monoclinic Y5TeSe4 (C2/m, No. 12) / DFT (r2SCAN) / bulk elastic modulus: 78 GPa
trigonal Li3LaBi2 (P-3m1, No. 164) / DFT (r2SCAN) / bulk elastic modulus: 39 GPa
monoclinic PdSi15C16 (Cm, No. 8) / DFT (r2SCAN) / bulk elastic modulus: 222 GPa
monoclinic Ba2Cr2Ti4O13 (C2/m, No. 12) / r2SCAN+U / bulk elastic modulus: 142 GPa
SrRhSb (P21/c) / r2SCAN+rVV10 / bulk elastic modulus: 57 GPa
orthorhombic Hf(CN2)2 (Pbcn, No. 60) / DFT (r2SCAN) / bulk elastic modulus: 57 GPa
tetragonal HfZr4N4 (I4/m, No. 87) / r2SCAN+rVV10 / bulk elastic modulus: 228 GPa
tetragonal Zn2SnS4 (I-4, No. 82) / r2SCAN+rVV10 / bulk elastic modulus: 48 GPa
half-Heusler MgCuBi / DFT-PBEsol / bulk elastic modulus: 65 GPa
monoclinic Ba2BiGa11O20 (Cm, No. 8) / DFT (r2SCAN) / bulk elastic modulus: 99 GPa
rhombohedral TiTaC2 (R-3m, No. 166) / DFT (r2SCAN) / bulk elastic modulus: 298 GPa
orthorhombic TbRhSb (Pnma, No. 62) / r2SCAN+rVV10 / bulk elastic modulus: 126 GPa
orthorhombic Ba3Au3Zn2 (Cmcm, No. 63) / DFT-PBEsol / bulk elastic modulus: 40 GPa
orthorhombic CaV2O6 (Pbcn, No. 60) / DFT (r2SCAN) / bulk elastic modulus: 111 GPa [lab value: CaV2O6 (C2/m): bulk modulus = 49.1 GPa (powder, high-pressure synchrotron X-ray diffraction)]
tetragonal RuBe2Zn (P4/mmm, No. 123) / DFT (r2SCAN) / bulk elastic modulus: 179 GPa
Co4Pt (P21/m) / r2SCAN+rVV10 / bulk elastic modulus: 236 GPa